Computed values

With HSE06+D3(BJ), we obtain for rhombohedral arsenic(III) telluride (uniaxial strain ∥ [0001]: -4.5%) a calculated band gap of 0.00 eV. In experiments on unstrained As2Te3 (amorphous), the optical gap is 0.83 eV (300 K, liquid quenched).

Calculations on Ti3Mo2Ni (space group P4/mmm) with LDA yield a cell volume per atom of 14.2 A^3/atom.

Calculations on Zn2SSe (space group R3m) (+1% biaxial strain in the (0001) plane) with HSE06 yield a calculated band gap of 2.61 eV.

Calculations on tetragonal Ca2Sb (space group P4/nmm) with HSE06 yield a cell volume per atom of 31.6 A^3/atom. Experiment gives Ca2Sb (I4mm) a volume of 30.04 Å³/atom (diffraction).

With r2SCANh, we obtain for hexagonal CsPbSb (space group P63mc) a calculated lowest direct bandgap of 0.946 eV.

Calculations on tetragonal Y2IrCuC (space group P4/mmm) with HSE06 yield a compression modulus of 123 GPa.

Calculations on rhombohedral CaGa2As2 (space group R-3m) with PBEsol yield a single-crystal elastic constant C44 of 40.13 GPa, a Voigt-Reuss-Hill Poisson ratio ν_VRH of 0.228, a longitudinal sound speed in the polycrystalline material of 4.831 km/s, a transverse acoustic velocity vT in polycrystalline form of 2.867 km/s and a Debye temperature (elastic) of 334.2 K.

With PBEsol, we obtain for monoclinic TiTa4Mo (space group C2/m) (uniaxial strain ∥ [100]: +0.75%) a density of states within about 0.2 eV of the Fermi energy of 1.316 states/eV per atom, an E_strain of 0.545 meV atom⁻¹ and a uniaxial stress (tension positive) of 1.282 GPa.

With r²SCAN, we obtain for rhombohedral ordered MgS0.5Te0.5 (space group R3m) ((0001) plane strained biaxially by +3%) (remark: without LO-TO splitting) a top zone-centre optical mode of 341 cm-1.

Calculations on Hf3TiRh4Bi4 (space group P-43m) with PET-OMat-S (machine-learned potential) yield a formation energy from the elements of -0.57 eV/atom.

Calculations on tetragonal SrScNiAs2 (space group I-4m2) with HSE06 (remark: without LO-TO splitting) yield a top zone-centre optical mode of 310 cm-1.

With r²SCAN, we obtain for trigonal Ru2Ni (space group P-3m1) ((0001) plane strained biaxially by +0.8%) a resistivity–mean free path product in the basal plane of 3.920 10⁻¹⁶ Ω m², a ρ × λ parallel to the c axis of 5.927 10⁻¹⁶ Ω m², an E_strain of 3.118 meV atom⁻¹ and a ⟨σ∥⟩ (tension positive) of 4.945 GPa.

Calculations on cubic TaIrSi (space group F-43m) with PBEsol yield a G_VRH of 89.11 GPa, a Hill-averaged Young's modulus of 236.6 GPa, a single-crystal elastic constant C11 of 315.2 GPa, a single-crystal elastic constant C12 of 185.8 GPa and a single-crystal elastic constant C44 of 110.4 GPa.

Calculations on monoclinic BiSbGeO5 (space group Cm) with r²SCAN (remark: without LO-TO splitting) yield a top zone-centre optical mode of 896 cm-1.

With HSEsol, we obtain for tetragonal YCu2Si2 (space group I4/mmm) a density of states within about 0.2 eV of the Fermi energy of 0.182 states/eV per atom.

Calculations on Ta2Nb7 (space group C2/m) with r²SCAN (remark: without LO-TO splitting) yield a top zone-centre optical mode of 196 cm-1.

Calculations on trigonal TiSnPtSe6 (space group P312) with r2SCAN+rVV10+SOC (remark: doubtful: the gap is so narrow that the bands may be inverted) yield a directional harmonic mean hole mass ⟨1/mh*⟩⁻¹ of 0.427 mₑ.

With r²SCAN, we obtain for triclinic Rb3LuBr4Cl2 (space group P-1) a mean clamped-ion dielectric constant of 2.564 and a static refractive index n(0) averaged over directions of 1.601.

With HSE12, we obtain for orthorhombic NbCuNi6 (space group Cmmm) ((001) plane strained biaxially by -1%) a cell volume per atom of 11.2 A^3/atom.

Calculations on orthorhombic LiGaSeS (space group I212121) ((001) plane strained biaxially by +0.75%) with r²SCAN yield an a of 5.699 Å, a length of lattice vector b of 5.830 Å, a unit-cell parameter c of 10.45 Å, a density of 3.592 g/cm^3, an average nearest-neighbor distance of 2.364 Å and a maximum distance from S to its first-shell neighbors of 2.461 Å.

With PBEsol, we obtain for cubic TaNi5 (space group F-43m) (uniaxial strain ∥ [111]: -2.4%) a cell volume per atom of 11.3 A^3/atom.

With PBEsol, we obtain for cubic NbRhCo4 (space group F-43m) a compression modulus of 242 GPa.

Calculations on Mg2C3 (space group C2/m) with r²SCAN yield a calculated band gap of 1.86 eV.

Calculations on tetragonal Cu2Bi2O2SSe (space group P4mm) (uniaxial strain ∥ [001]: -2.4%) with MACE-MPA-0+D3(BJ) (machine-learned potential) yield an E_strain of 2.089 meV atom⁻¹ and a uniaxial stress (tension positive) of -1.661 GPa.